{"compound": "SrRhIrGe2", "space_group": "I-4m2", "system": "under biaxial strain of +1.5% in the (110) plane", "method": "PET-MAD-S 1.6 (machine-learned potential)", "mean atomic volume [Å³ per atom]": 20}
{"compound": "InAlP2", "space_group": "P3m1", "method": "PET-OMat-S (machine-learned potential)", "mean atomic volume [Å³ per atom]": 24}
{"compound": "Cs2BaSrTe2F2", "space_group": "P4mm", "system": "P = 6 GPa", "method": "HSE06 hybrid DFT", "mean atomic volume [Å³ per atom]": 28}
{"compound": "Cs2NaVI6", "space_group": "P-3m1", "method": "r2SCAN meta-GGA", "mean atomic volume [Å³ per atom]": 43}
{"compound": "In4NP2Sb", "space_group": "P3m1", "system": "ordered P3m1 structure with 20% unlike-atom pairs", "method": "DFT (PBEsol)", "mean atomic volume [Å³ per atom]": 25}
{"compound": "Co6GaAl5", "space_group": "Cmmm", "system": "+0.5% biaxial strain in the (001) plane", "method": "SevenNet-0 (machine-learned potential)", "mean atomic volume [Å³ per atom]": 12}
{"compound": "Sr4Rh2Au2CN", "space_group": "I4/mmm", "method": "r2SCAN meta-GGA", "mean atomic volume [Å³ per atom]": 22}
{"compound": "Zr4Ti2VBi", "space_group": "Amm2", "method": "MACE-MPA-0 (machine-learned potential)", "mean atomic volume [Å³ per atom]": 21}
{"compound": "AuBiOSe", "space_group": "P4/nmm", "method": "HSE06 hybrid DFT", "mean atomic volume [Å³ per atom]": 19}
{"compound": "LuScCu2O2Se2", "space_group": "P4mm", "system": "P = 10 GPa", "method": "SevenNet-l3i5 (machine-learned potential)", "mean atomic volume [Å³ per atom]": 14}
{"compound": "NaBrF2", "space_group": "R-3m", "system": "under biaxial strain of -3.6% in the (0001) plane", "method": "WC", "mean atomic volume [Å³ per atom]": 18}
{"compound": "Ga2TeSe", "space_group": "P-6m2", "method": "BLYP+D3(BJ)", "remark": "doubtful: it relaxed to a cell whose proportions differ from the given one's by over 8%", "mean atomic volume [Å³ per atom]": 27}
{"compound": "α-MoB2", "space_group": "P6/mmm", "system": "+0.5% uniaxial strain along [1-100]", "method": "PET-OMAD-S (machine-learned potential)", "mean atomic volume [Å³ per atom]": 9, "measured": "unstrained MoB2 (P6/mmm): volume = 8.36 Å³/atom (diffraction)"}
{"compound": "NaLiBa2Nb4O12", "space_group": "I4/mmm", "system": "at 9 GPa", "method": "r2SCAN meta-GGA", "mean atomic volume [Å³ per atom]": 12}
{"compound": "CsCl-type cadmium monoxide", "method": "vdW-DF-cx", "mean atomic volume [Å³ per atom]": 12, "measured": "CdO (Fm-3m): volume = 12.94 Å³/atom (diffraction)"}
{"compound": "C7H7NO2S4", "space_group": "P2_1/c", "system": "P = 3 GPa", "method": "rVV10", "mean atomic volume [Å³ per atom]": 11, "measured": "C7H7NO2S4 (P21/c) at ambient pressure: volume = 11.97 Å³/atom (100 K, diffraction)"}
{"compound": "antifluorite dilithium selenide", "method": "r2SCAN meta-GGA", "mean atomic volume [Å³ per atom]": 18, "measured": "volume = 18.05 Å³/atom (diffraction)"}
{"compound": "CaNiF5", "space_group": "Immm", "method": "DFT (PBEsol)", "remark": "doubtful: it relaxed to a cell whose proportions differ from the given one's by over 8%", "mean atomic volume [Å³ per atom]": 14}
{"compound": "Ti4RuCo4Ni", "space_group": "P4/mmm", "system": "under biaxial strain of +0.75% in the (001) plane", "method": "DFT (PBEsol)", "mean atomic volume [Å³ per atom]": 13}
{"compound": "Ga3AlAs3Sb", "space_group": "R3m", "system": "under biaxial strain of -2.4% in the (0001) plane", "method": "PET-OMat-S+D3(BJ) (machine-learned potential)", "mean atomic volume [Å³ per atom]": 23}
{"compound": "AgBC4N4", "space_group": "P-43m", "method": "HSE06 hybrid DFT", "mean atomic volume [Å³ per atom]": 19}
{"compound": "Ti2Ru7", "space_group": "Fmmm", "system": "+1.5% uniaxial strain along [001]", "method": "r2SCAN meta-GGA", "mean atomic volume [Å³ per atom]": 15}
{"compound": "Ba4Sn2SO7", "space_group": "C2/m", "method": "r2SCAN meta-GGA", "mean atomic volume [Å³ per atom]": 18}
{"compound": "Mn2Co21B6", "space_group": "Fm-3m", "system": "under biaxial strain of -0.75% in the (001) plane", "method": "DFT (PBEsol)", "mean atomic volume [Å³ per atom]": 9}